Simulation summary

PBEsol predicts that RbNaDy2O4 [P6_3/mmc] (remark: 4f levels left out) has a computed smallest direct band-gap energy E_g,dir of 3.84 eV and a computed fundamental gap including spin–orbit effects of 3.80 eV.

the study of doping limits (r²SCAN+rVV10, against HSE06's band edges) predicts that Li2CdGeSe4 [Pmn2_1] has a p-type pinning level E_pin − E_VBM of 0.69 eV, an n-type Fermi-level pinning position below the conduction band edge of 0.61 eV and a minimum of the electron and hole doping limits of 0.61 eV.

r2SCAN gives GaCrO3 [C2/m] a maximum magnetic moment on an individual atom of 2.41 Bohr magnetons, a J_s of 0.00 T and an E(lowest non-FM order) − E(FM) of -4 meV per magnetic atom.

LDA predicts that Mg3BeAl4Si4C9 [Cmcm] has a volume per atom of 10 Å³/atom.

the RPA on the rivals' mixture (on r²SCAN's orbitals) gives Re3CO [P-3m1] an energy relative to the competing phase assemblage in the random-phase approximation of 28 meV per atom.

r²SCAN+rVV10 gives SrLu2Se4 [Pnma] a shear modulus of elasticity of 34 GPa and a modulus of elasticity in tension of 85 GPa.

r2SCAN predicts that La2IrBr2 [P-3m1] has a volume per atom of 32 Å³/atom.

r²SCAN+rVV10 predicts that AuRhS2 [P6_3/mmc] has a shear modulus of elasticity of 35 GPa and a modulus of elasticity in tension of 95 GPa.

HSE06 gives Mg6PdTe35O78 [P1] a computed fundamental gap including spin–orbit effects of 1.29 eV.

r2SCAN gives Sc6Se5 [C2/m] a net magnetization of 0.0 Bohr magnetons per atom.

r²SCAN+rVV10 gives Sc2Mg2Ru [I4/mmm] a theoretical density of 3.89 g/cc, a decomposition energy ΔE_d (compound minus competing phases) of -6 meV per atom, a cohesive energy E_c of 4.08 eV atom⁻¹ and a DOS(E_F) of 0.44 per eV per atom.

r²SCAN+rVV10 gives MoTeSe [P6_3mc] (elements: metals) a lowest energy change on exchanging the positions of two dissimilar atoms of 6.61 eV.

r2SCAN predicts that KNi20N4 [P4/mmm] (remark: the magnetic order is undecided) has a net magnetization of 0.3 Bohr magnetons per atom.

r²SCAN+D4 gives Li2Bi2GaO5(OH)5 [P1] a theoretical density of 5.50 g/cc and a decomposition energy ΔE_d (compound minus competing phases) of 39 meV per atom.

r2SCAN gives the (310) surface plane of CoBe12 [I4/mmm] (no spin) an E_surf of 1.9 J/m^2.

As measured, ScP (Fm-3m) has a formation enthalpy of -343 kJ/mol (298 K, Knudsen effusion at 1767-2209 K). HSE06+D3 gives zinc-blende ScP a formation enthalpy of -1.1 eV atom⁻¹.

r2SCAN predicts that Mg5Hf13N16 [P2/m] has a computed VBM–CBM gap of 0.0 eV.

r2SCAN predicts that the (310) surface of Ti4Ge3 [I-43d] has an E_surf of 1.8 J/m^2.

r2SCAN predicts that Y2NiRhSb2 [I-42d] has a volume per atom of 22 Å³/atom.

r²SCAN+U gives Ba3CaLa2Fe6O16 [P4mm] a volume per atom of 13 Å³/atom.

HSEsol gives ordered In1.5Ga0.5O3 [R-3] a net magnetization of 0.0 Bohr magnetons per atom.

r2SCAN predicts that the (001) surface plane of SrNiO2 [P2_12_12_1] (no spin) has an E_surf of 0.8 J/m^2.

r²SCAN+rVV10 predicts that Pt2In3 [P-3m1] has a net magnetization of 0.0 Bohr magnetons per atom.

HSE06 predicts that Al2SbAsO8 [P2] has a computed smallest direct band-gap energy E_g,dir of 4.35 eV.

r2SCAN predicts that Ag3CuRh2O6 [C2/m] has a maximum magnetic moment on an individual atom of 0.87 Bohr magnetons, a J_s of 0.00 T, a magnitude of the spin polarisation of the Fermi-level density of states of 0.00 % and an E(lowest non-FM order) − E(FM) of -8 meV per magnetic atom.

HSE06 predicts that CuAuAl2O4 [P-6m2] has a computed VBM–CBM gap of 2.2 eV.

r2SCAN predicts that MoRe3Te2Se4S2 [P1] has a computed VBM–CBM gap of 0.3 eV.

HSE06 gives AgAlSeS [I2_12_12_1] a computed VBM–CBM gap of 2.7 eV.

r²SCAN+rVV10 gives orthorhombic PdS2 a net magnetization of 0.0 Bohr magnetons per atom.

r2SCAN predicts that the (11-21) surface of Fe2P [P-62m] (slab: large) has an energy of fluorine adsorption with the regularized-restored SCAN (r²SCAN) functional of -0.64 eV.

r2SCAN gives the (30-1) surface of Cd2Al2O5 [Cc] (remark: may be polar) an E_surf of 1.4 J/m^2.

r2SCAN predicts that RuCu2Al2 [I4/mmm] has a theoretical density of 7.36 g/cc, a decomposition energy ΔE_d (compound minus competing phases) of -4 meV per atom, a cohesive energy E_c of 4.74 eV atom⁻¹ and a DOS(E_F) of 0.26 per eV per atom.